DFT results

Within r²SCANh, ordered In0.5Al0.5P (space group P-4m2) ((100)-plane biaxial strain: +3%, cell clamped out of plane) is found to have a calculated smallest direct gap of 2.014 eV. When In0.5Al0.5P (zincblende random alloy, F-43m) is measured, the smallest direct gap is 2.6 eV (film, low-temperature optical absorption).